First-principles data

Within DFT (r2SCAN), N1 Ta1 V1 (P3m1) is found to have a (ρλ)_avg over directions of 9.701 10⁻¹⁶ Ω m², a resistivity–mean free path product in the basal plane of 10.12 10⁻¹⁶ Ω m², a c-axis resistivity–mean free path product of 8.963 10⁻¹⁶ Ω m², a Hill-averaged Poisson ratio of 0.288, a polycrystalline longitudinal sound velocity of 6.248 km/s and a transverse sound velocity vt of the polycrystalline aggregate of 3.412 km/s.
Within SevenNet-l3i5 (machine-learned potential), rock-salt lanthanum monoselenide (Fm-3m) is found to have a formation enthalpy of -2.00 eV/atom. Experiment gives it a formation enthalpy of -405 kJ/mol, or -2.099 eV/atom (cubic, 298 K).
Within PET-MAD-S 1.6 (machine-learned potential), B4As3N (P-43m) is found to have a mean κ_lat (T = 300 K) of 72.49 W m-1 K-1 and a Tr(κL)/3 at 300 K with zero isotopic mass variance of 73.86 W m-1 K-1.
delafossite CuAlO2 (R-3m) was studied in vdW-DF-cx, where its volume equals 10.1 Å³/atom. Experimentally, it has a volume of 10.04 Å³/atom (diffraction).
cubic tantalum carbide (+1.6% biaxial strain in the (001) plane) was studied in DFT (PBE), where its min. optical phonon freq. at Γ (imag. as negative) equals 494.3 cm⁻¹.
Rh2CuAl (Pmm2) was studied in MACE-MPA-0 (machine-learned potential), where its formation enthalpy equals -0.42 eV/atom.
Cu2 Mo1 Ti1 (P-6m2) was studied in DFT (PBE) (remark: doubtful), where its ⟨vF⟩ equals 2.874 10⁵ m/s.
2H-YCuO2 (P63/mmc) was studied in GW (G0W0 from PBE), where its calculated VBM–CBM gap equals 3.72 eV. Experimentally, YCuO2 (phase not stated) has an optical gap of 3.5 eV.
Within DFT (PBEsol), YS (yttrium monosulfide) (Fm-3m) (on the lattice of YSe) is found to have an elastic Debye temperature θD of 316.9 K. In the lab, unstrained YS (Fm-3m) shows a Debye temperature of 358 K (single crystal, calorimetric, low-temperature specific heat).
La1 Pd2 (P6/mmm) was studied in DFT (r2SCAN), where its calculated VBM–CBM gap equals 0.00 eV.
TaMoW2 (P4/mmm) was studied in vdW-DF-cx, where its DOS within ~0.2 eV of EF equals 0.381 states/eV per atom.
K1 Li1 Te1 (P4/nmm) (at 2 GPa) was studied in DFT (PBEsol) (remark: without LO-TO splitting), where its highest Γ-point phonon frequency equals 357 cm⁻¹.
Within DFT (PBE), Cu2 S2 Tl1 (I4/mmm) is found to have a formation enthalpy of -0.26 eV/atom.
delafossite CuInO2 (R-3m) (at 9 GPa) was studied in DFT (r2SCAN), where its calculated minimum direct band gap equals 1.407 eV.
Within EAM (force field), γ-titanium aluminide (P4/mmm) (-3% biaxial strain in the (001) plane) is found to have a volume of 16.2 Å³/atom.
Within DFT (PBEsol), rock-salt scandium nitride (+2.4% uniaxial strain along [110]) is found to have a volume of 11.3 Å³/atom. Measurements on unstrained ScN (Fm-3m) find a volume of 10.94 Å³/atom (diffraction).